CaRh6As4 (P-6m2): theory against experiment

Volume. Calculations give 15.52 Å³/atom with DFT (r2SCAN) and 15.85 Å³/atom with DFT-PBE. Measurements give 15.33 Å³/atom (diffraction).

Lattice constant a. Calculations give 7.226 Å with DFT (r2SCAN). In the lab it is 7.201 Å (diffraction).

Lattice constant c. Calculations give 3.769 Å with DFT (r2SCAN). Measurements give 3.755 Å (diffraction).